Ag₂SeTe₂Ti (Cmc2₁) / DFT (LDA) / average volume per atom: 27.1 Å3/atom
rhombohedral Al₄C₃, biaxial ε∥ = +1.5%, (112̄0) plane / DFT-PBEsol / average volume per atom: 11.7 Å3/atom; vs experiment: unstrained Al4C3 (R-3m): volume 11.42 Å³/atom (diffraction)
L11 CuPt, biaxial ε∥ = +4.5%, (112̄0) plane / MS1 / average volume per atom: 14.1 Å3/atom
CHf₃N₂Nb (I4mm) / HSEsol / average volume per atom: 12.9 Å3/atom
BaBiHgNa (F4̄3m) / DFT-r2SCAN / average volume per atom: 33.7 Å3/atom
CuMg₂Zr (I4/mmm) / r2SCAN-L / average volume per atom: 19.0 Å3/atom
ZrVRu2 (Fm-3m) / AM05 / average volume per atom: 14.9 Å3/atom
N₃WY (P2₁/m) / DFT-PBEsol / average volume per atom: 15.4 Å3/atom